DFT results

formula & space group & case & method & heat of formation [eV per atom] & measured \\
\hline
Li16Cu5Al11 & I-43m & - & r2SCAN & -0.20 & - \\
Tl4Os7Pr23 & P63mc & - & r2SCAN & -0.20 & - \\
In7Tl6NaS14 & R-3 & - & r2SCAN & -0.75 & - \\
NF3 (nitrogen trifluoride) & P63mc & - & HSE06+D3 & -0.51 & - \\
CaAs2O6 & P63/mcm & - & r2SCAN & -1.93 & - \\
SnCo2Fe5 & R-3m & - & r2SCAN & -0.02 & - \\
PbZnO2 & Pbca & - & r2SCAN & -1.34 & - \\
rhombohedral germanium selenide & - & - & HSE06 & -0.18 & GeSe (Pnma): formation enthalpy -50.3 kJ/mol (298.15 K) \\
Gd2O3 (gadolinium oxide) & C2/m & - & r2SCAN & -3.69 & Gd2O3 (Ia-3): formation enthalpy -1820 kJ/mol \\
rocksalt silver fluoride & - & - & HSEsol & -0.99 & formation enthalpy -48.5 kcal/mol, or -1.05 eV/atom (NaCl type, 298 K) \\
Na2N & Immm & - & optB86b-vdW & -0.04 & - \\
SnCo9Ge8 & P-6m2 & - & r2SCAN & -0.07 & - \\
thiospinel Rh2CoS4 & - & - & r2SCAN+rVV10 & -0.61 & - \\
Pb5Ba2Te2 & P4/nmm & - & r2SCAN+rVV10 & -0.86 & - \\
Be2Zr2C3 & R-3m & - & r2SCAN & -0.64 & - \\
Pt3PdLa2Li2O8 & Pmm2 & - & r2SCAN & -1.86 & - \\
Zr7HfO16 & I-4m2 & - & r2SCAN & -3.72 & - \\
W4CaC4 & I4/m & - & PBEsol & -0.10 & - \\
ReMgB4 & Pbam & spin-paired calculation & r2SCAN+rVV10 & -0.22 & - \\
Bi2SnMg4Ca & R-3m & - & HSE06 & -0.52 & - \\
Ir2Y5Si & I4/mcm & - & r2SCAN & -0.75 & - \\
Ga3PTe3 & Pc & - & r2SCAN & -0.40 & - \\
IrSb2 & P21/c & - & r2SCAN+rVV10 & -0.43 & - \\
RuHo6O12 & R-3 & - & r2SCAN & -3.32 & - \\
Ga2HgSiAs4 & I-42m & - & HSE06 & -0.25 & - \\
TaCaN2 & R-3m & - & PBEsol & -1.39 & formation enthalpy -643.7 kJ/mol, or -1.668 eV/atom (powder, high-temperature oxide melt drop solution calorimetry) \\
NbHfMgN3 & Imm2 & - & PBEsol & -1.44 & - \\
InNa3As2 & Ibam & - & r2SCAN+rVV10 & -0.55 & - \\
CsPbSb & P3m1 & - & r2SCAN+rVV10 & -0.44 & - \\
TiNiCa2O5 & P21/m & - & r2SCAN+rVV10 & -2.88 & - \\
In2O2F & Ibca & - & r2SCAN+rVV10 & -1.84 & - \\
Tb8P2Se7 & P-31m & - & r2SCAN & -2.13 & - \\